1. Zr2TiCu in P4/mmm, +2% biaxial strain in the (100) plane: r²SCAN computed energy band gap 0.00 eV
2. ScPo in P63/mmc: HSE06 computed energy band gap 0.00 eV
3. CuBiS2 in Pnma, at 4.5 GPa: HISS computed energy band gap 1.53 eV [experiment: CuBiS2 (Pnma) at ambient pressure: band gap = 1.65 eV (approximate value)]
4. CuIn$_{2}$ in #140, same cell size and shape as AuIn$_{2}$: HSE06 computed energy band gap 0.00 eV
5. MoCu6Al in P4/mmm: r2SCAN+rVV10 computed energy band gap 0.00 eV
6. LaYO$_{4}$ in #8: r2SCAN0 computed energy band gap 6.69 eV
7. Ag$_{2}$Zn$_{3}$Al in #166: r²SCAN computed energy band gap 0.00 eV
8. KCdTlCl$_{6}$ in #149: LDA (remark: doubtful: it relaxed to a cell whose proportions differ from the given one's by over 8%) computed energy band gap 2.17 eV
9. Sc2HfAu2 in P-3m1: HSE06 computed energy band gap 0.00 eV
10. β-tin in #141, -2.4% strain applied along the [100] axis: HSE06 computed energy band gap 0.00 eV [experiment: unstrained Sn (I41/amd): band gap = 0 eV (a metal, no gap)]
11. Ta$_{3}$WN$_{4}$ in #187: rMS-RPBEl computed energy band gap 0.00 eV
12. ordered Cd$_{0.5}$Hg$_{0.5}$Se in #156: MN12-SX computed energy band gap 0.48 eV
13. ordered Cd$_{0.25}$Zn$_{0.75}$Se in #38: HISS computed energy band gap 2.54 eV [experiment: Cd0.25Zn0.75Se (alloy, F-43m): band gap = 2.46 eV (film, 15 K, photoluminescence)]
14. SrCa3S4 in P4/mmm, +1.5% uniaxial strain along [110], other dimensions held: r2SCAN+D3(BJ) computed energy band gap 2.81 eV
15. ordered Ta$_{0.5}$Nb$_{0.5}$Mo in #225: HSE06 computed energy band gap 0.00 eV
16. HfTiGe2O8 in I-4, at 4 GPa: LDA computed energy band gap 2.71 eV
17. BaPbLu$_{4}$O$_{8}$ in #38: PBEsol computed energy band gap 2.57 eV
18. GeBi$_{2}$SeTe$_{3}$ in #160, (11$\bar{2}$0)-plane biaxial strain: +3.6%: LDA computed energy band gap 0.00 eV
19. CdPb$_{3}$S$_{3}$Se in #47: evGW0@r2SCAN computed energy band gap 0.68 eV
20. LaYIrPd in #216: SCAN computed energy band gap 0.00 eV
21. InGa2Al3N6 in P3m1: GAM computed energy band gap 1.55 eV
22. CaSn2S3 in P-3m1, on the lattice of CaSn2Se3: r²SCAN computed energy band gap 0.94 eV
23. Mg2STe in R3m: HISS+SOC computed energy band gap 2.43 eV
24. ScIrPdIn in #119: HSE06 computed energy band gap 0.00 eV
25. BaB$_{2}$TiO$_{6}$ in #148, same cell size and shape as BaB$_{2}$HfO$_{6}$: r2SCANh computed energy band gap 3.53 eV
26. Hf$_{2}$CS in #160: PBEsol computed energy band gap 0.00 eV
27. Nb6CN2 in P312: PBEsol computed energy band gap 0.00 eV
28. ordered In$_{0.25}$Ga$_{0.75}$P in #215, same cell size and shape as InGa$_{3}$As$_{4}$: GW (G0W0 from HSE06) computed energy band gap 1.52 eV
29. Pb$_{2}$Hg$_{3}$Te$_{5}$ in #119: GW (G0W0 from r2SCAN) computed energy band gap 0.82 eV
30. TiAu2 in P2/m: r²SCAN computed energy band gap 0.00 eV
31. HfZr2S4Se2 in Cm: HSE06+D3 computed energy band gap 1.54 eV
32. ordered InP$_{0.75}$As$_{0.25}$ in #160: HSE06 computed energy band gap 0.97 eV